DFT results

Compound	Space group	Method	Volume [Å³ per atom]	experiment
hexagonal nickel monoantimonide	-	GGA-PBEsol	16.8	volume 17.22 Å³/atom (diffraction)
Co2IrB	Pnma	r2SCAN meta-GGA	10.3	-
triclinic Tl23Cu8MoBr48	P-1, No. 2	r²SCAN+U+rVV10	29.2	-
trigonal Mg6PtHf5I36	P321, No. 150	HSEsol	38.4	-